Simulation summary

ordered Sb2S1.5Te1.5 (P1), lead substitutional on antimony (Pb_Sb) (next to 2 S), 1 in 12 by HSE06 => theoretical largest spacing between adjacent energy levels near the Fermi level 0.917 eV, theoretical ε(lowest unoccupied) − ε(highest occupied) 0.000 eV
ZnTiF6 (Fm-3m), neutral Zn vacancy, 32-atom cell by PBEsol => theoretical largest spacing between adjacent energy levels near the Fermi level 4.357 eV, theoretical ε(lowest unoccupied) − ε(highest occupied) 0.000 eV
Ag1 Sc1 Te2 (P-3m1) by M05 => theoretical largest spacing between adjacent energy levels near the Fermi level 1.531 eV, theoretical ε(lowest unoccupied) − ε(highest occupied) 1.531 eV
AgAlS2 (P3m1), Hf substituting for Ag, 1 in 9 by HSE06 => theoretical largest spacing between adjacent energy levels near the Fermi level 1.338 eV, theoretical ε(lowest unoccupied) − ε(highest occupied) 0.000 eV [measured: undoped AgAlS2 (I-42d): band gap = 3.13 eV (single crystal, room-temperature gap)]
I4 In1 Na1 Rb2 (P2/m) by SCAN+rVV10 => theoretical largest spacing between adjacent energy levels near the Fermi level 3.111 eV, theoretical ε(lowest unoccupied) − ε(highest occupied) 3.111 eV
Cl1 H1 O1 Sr1 (P63mc), bromine substitutional on chlorine (Br_Cl), 1 in 8 by HSE06 => theoretical largest spacing between adjacent energy levels near the Fermi level 6.358 eV, theoretical ε(lowest unoccupied) − ε(highest occupied) 6.358 eV
tin(IV) sulfide, oxygen substitutional on sulfur (O_S) in a sheet, 1 in 24 by HSEsol => theoretical largest spacing between adjacent energy levels near the Fermi level 2.337 eV, theoretical ε(lowest unoccupied) − ε(highest occupied) 2.337 eV
Br6 Ge2 Pb1 (R-3m), neutral germanium self-interstitial (Ge_i), 36-atom cell by B1WC => theoretical largest spacing between adjacent energy levels near the Fermi level 1.284 eV, theoretical ε(lowest unoccupied) − ε(highest occupied) 1.281 eV
Ag2 Mg1 Se4 Sn1 (I-4) by HSE06 => theoretical largest spacing between adjacent energy levels near the Fermi level 1.313 eV, theoretical ε(lowest unoccupied) − ε(highest occupied) 1.313 eV
Al2 Ge1 Mg1 N4 (Pm), sulfur substitutional on nitrogen (S_N) (next to 1 Al, 1 Ge and 2 Mg), 1 in 16 by HSE06 => theoretical largest spacing between adjacent energy levels near the Fermi level 1.611 eV, theoretical ε(lowest unoccupied) − ε(highest occupied) 0.758 eV, net spin magnetic moment per cell 1 μB, largest atomic spin magnetic moment 0.137 μB
CuIrGeS4 (Imma) by sX-LDA => theoretical largest spacing between adjacent energy levels near the Fermi level 1.150 eV, theoretical ε(lowest unoccupied) − ε(highest occupied) 1.150 eV
ordered In0.5Ga0.5S0.125Se0.875 (P1), neutral selenium self-interstitial (Se_i), 32-atom cell by LDA => theoretical largest spacing between adjacent energy levels near the Fermi level 0.298 eV, theoretical ε(lowest unoccupied) − ε(highest occupied) 0.298 eV